Calculated properties

[r²SCAN] Mn-Au-Al compound Mn2Au2Al in I4/mmm, No. 139: mean atomic volume = 15.8 Å³ per atom
[GGA-PBE] Y-Au-Al compound YAuAl in Pnma, No. 62: mean atomic volume = 21.0 Å³ per atom
[r2SCAN+rVV10] mercurous nitrate (HgNO3) in C2/m, No. 12: mean atomic volume = 15.2 Å³ per atom; vs lab value: HgNO3 (P21): volume 15.12 Å³/atom (diffraction)
[r2SCAN+rVV10] Mg4Mn2As2Te3 in R-3m, No. 166: mean atomic volume = 22.9 Å³ per atom
[r2SCAN+rVV10] RbBePS4 in I-4: mean atomic volume = 23.8 Å³ per atom
[r²SCAN] NaCdSb in P4/nmm: mean atomic volume = 27.6 Å³ per atom
[r2SCAN+U+rVV10] rubidium iron iodide (RbFeI4) in P-1, No. 2: mean atomic volume = 42.4 Å³ per atom
[r2SCAN+rVV10] thallium iron bromide (TlFeBr3) in Pnma, No. 62: mean atomic volume = 27.2 Å³ per atom
[r2SCAN+U] ferric oxide (Fe2O3) in Pmn2_1, No. 31: mean atomic volume = 10.7 Å³ per atom; vs lab value: Fe2O3 (R-3c): volume 10.06 Å³/atom (diffraction)
[r2SCAN+rVV10] potassium tetrachlorochromate(II) (K2CrCl4) in P2_1/c, No. 14: mean atomic volume = 26.7 Å³ per atom
[r²SCAN] ordered RbMg0.5Hg0.5F3 in P4/mmm, No. 123: mean atomic volume = 15.9 Å³ per atom
[r²SCAN] rubidium scandium osmium oxide (RbScOsO6) in P312, No. 149: mean atomic volume = 16.9 Å³ per atom
[GGA-PBE] silicon (Si) in C2/c, No. 15: mean atomic volume = 17.9 Å³ per atom; vs lab value: Si (Fd-3m): volume 20.02 Å³/atom (298 K, diffraction)
[HSEsol] cesium lutetium cadmium telluride (CsLuCdTe3) in Cmcm, No. 63: mean atomic volume = 36.0 Å³ per atom; vs lab value: volume 36.40 Å³/atom (293 K, diffraction)
[r2SCAN+rVV10] Cd3AsAt3 in Pmm2: mean atomic volume = 38.0 Å³ per atom
[HSE] silver nitrite (AgNO2) in Imm2, No. 44: mean atomic volume = 16.4 Å³ per atom; vs lab value: volume 14.10 Å³/atom (diffraction)
[r²SCAN] lithium bismuth iron sulfide (LiBi2FeS5) in P2/m, No. 10: mean atomic volume = 24.3 Å³ per atom
[r2SCAN+U] iron titanium molybdenum oxide (FeTi2MoO7) in P-1, No. 2: mean atomic volume = 10.9 Å³ per atom
[r²SCAN] CrMnPt2 in P4/mmm: mean atomic volume = 14.5 Å³ per atom
[PBE0] RbAuF4 in P42/m: mean atomic volume = 29.6 Å³ per atom; vs lab value: RbAuF4 (I4/mcm): volume 18.86 Å³/atom (diffraction)
[r²SCAN] lanthanum nickel arsenide (LaNiAs) in P6_3/mmc, No. 194: mean atomic volume = 20.5 Å³ per atom
[r²SCAN] calcium hafnium tantalum oxide (Ca2Hf3Ta2O13) in P-1, No. 2: mean atomic volume = 12.7 Å³ per atom
[r²SCAN] niobium rhodium germanide (NbRhGe) in F-43m, No. 216: mean atomic volume = 17.5 Å³ per atom
[r2SCAN+U] sodium iron fluoride (NaFeF6) in R-3, No. 148: mean atomic volume = 13.1 Å³ per atom
[r²SCAN] barium thorium iodide (BaThI6) in Pmma, No. 51: mean atomic volume = 42.6 Å³ per atom
[r2SCAN+U] silver nickel cobalt oxide (AgNiCo3O8) in C2/m, No. 12: mean atomic volume = 11.6 Å³ per atom
[r2SCAN+U] Na23Tb3Mn10O36 in P1: mean atomic volume = 10.8 Å³ per atom
[r²SCAN] chromium vanadium selenide (CrV2Se3) in P6_3/mcm, No. 193: mean atomic volume = 18.5 Å³ per atom
[GGA-PBE] Li2Mn3V2Cl12 in C2/m: mean atomic volume = 21.0 Å³ per atom
[HSE] cesium protactinium oxide (CsPaO3) in Pm-3m, No. 221: mean atomic volume = 17.2 Å³ per atom
[r2SCAN+U] magnesium nickel titanium oxide (MgNiTi2O6) in R3, No. 146: mean atomic volume = 10.2 Å³ per atom
[r²SCAN] vanadium nickel phosphide (VNiP) in P-62m, No. 189: mean atomic volume = 11.7 Å³ per atom